At the GGA-PBE level, CaTi₄S₈ [R3̄m] shows a V/N of 21 Å^3/atom.
At the PET-MAD-S 1.6 (machine-learned potential) level, Si4Ge3Sn [Pm] shows a V/N of 23 Å^3/atom.
At the PET-OMAD-S (machine-learned potential) level, Ge2PbSiN4 [I-4] shows a V/N of 13 Å^3/atom.
According to GGA-PBEsol, NbWAl₁₀ [P312] (biaxially strained by -0.75% in the (0001) plane) has a V/N of 15 Å^3/atom.
According to GGA-PBE, ordered Cd₀.₅Zn₀.₅S [P3m1] has a V/N of 23 Å^3/atom.
Measurements on unstrained SiO2 (P3221) find a volume of 12.56 Å³/atom (diffraction). According to GGA-PBEsol, SiO2 [I41/amd] (-1.6% uniaxial strain along [100]) has a V/N of 9 Å^3/atom.
Experiment gives Rh5B4 (P63/mmc) a volume of 10.72 Å³/atom (diffraction). According to MACE-MPA-0 (machine-learned potential), Rh₅B₄ [P6₃/mmc] has a V/N of 11 Å^3/atom.
At the DFT-LDA level, ordered Ni₂In₀.₅Ga₀.₅ [P6̄m2] shows a V/N of 12 Å^3/atom.
According to optB88-vdW, InGaAlSb₃ [P3m1] has a V/N of 33 Å^3/atom.
As measured, unstrained K3NaCr2O8 (P-3m1) has a volume of 15.97 Å³/atom (diffraction). According to GGA-PBEsol, K3NaCr2O8 [P-3m1] (+3% uniaxial strain along [0001]) has a V/N of 16 Å^3/atom.
At the MACE-MPA-0 (machine-learned potential) level, ordered In₀.₂₅Ga₀.₇₅P₀.₅Sb₀.₅ [Pm] shows a V/N of 27 Å^3/atom.
At the GGA-PBE level, GeSnN2 [R-3m] (at 7.5 GPa) shows a V/N of 13 Å^3/atom.
In the lab, unstrained Ge (Fd-3m) shows a volume of 22.64 Å³/atom (298 K, diffraction). According to Tersoff (force field), hexagonal-diamond Ge [P6₃/mmc] (biaxially strained by -2.4% in the (0001) plane) has a V/N of 22 Å^3/atom.
At the GGA-PBEsol level, RhAl₅ [R3̄c] shows a V/N of 15 Å^3/atom.
According to GGA-PBE, W₂VSi₆ [C2/m] has a V/N of 13 Å^3/atom.
At the GGA-PBE level, CoMn [Pm-3m] shows a V/N of 12 Å^3/atom.